DFT results

Calculations on HfZr7C4P (space group No. 160) with MS-PBEl yield a density of electronic states g(E) within roughly 0.4 eV on either side of the Fermi level of 0.384 states/eV per atom.
Experiment gives unstrained MnSi (cubic B20, P213) an ordered moment of 0.4 μB (for Mn, 0 K). With r2SCAN, we obtain for B20 MnSi (space group P213) (-0.5% biaxial strain in the (110) plane) a density of electronic states g(E) within roughly 0.2 eV on either side of the Fermi level of 0.419 states/eV per atom, a spin polarization around the Fermi energy of 3.26 % and a largest atomic spin magnetic moment of 2.166 μ_B.
With r2SCAN, we obtain for Co2Cu2Ni3 (space group No. 8) an enthalpy of formation of 0.08 eV/atom.
With r2SCAN, we obtain for W6Fe7 (space group No. 166) (remark: doubtful) a cell volume per atom of 13.3 Å^3/atom.